First-principles data

Q: What does rev-vdW-DF2 give for W2MoReS8 (space group P3m1, No. 156)?
A: The density of states N(E) averaged over approximately EF ± 0.4 eV is 0.248 states/eV per atom.

Task: estimate the PBEsol result for SiO2 (space group Ima2, No. 46) (-1.6% biaxial strain in the (001) plane).
Answer: calculated smallest direct gap 5.951 eV
As measured, unstrained SiO2 (P42/mnm) has an optical gap of 8.75 eV (single crystal, 290 K, optical absorption threshold).

Q: What does LDA give for Al5GaAs4Sb2 (space group P1, No. 1) (-1% biaxial strain in the (100) plane)?
A: The electron effective mass m* is 0.08 m0.

Q: What does PBE give for Sr3GeSe4 (space group Pm-3m, No. 221) (remark: doubtful: it includes the strain energy of another functional's geometry)?
A: The heat of formation is -1.50 eV/atom.